formula; space group; system; method; V/N [Å³ per atom]; experimental value
Ba2MgAgAl4; C2/m; +1.6% uniaxial strain along [010]; r²SCAN; 29; -
ZrTi2S; Cmcm; -; PBEsol; 16; -
ZnPbO3; R32; R32 order with 57% unlike pairs; MACE-MPA-0 (machine-learned potential); 13; -
Ag3AsO4; R3c; -1% uniaxial strain along [11-20]; r²SCAN; 14; unstrained Ag3AsO4 (P-43n): volume = 14.31 Å³/atom (diffraction)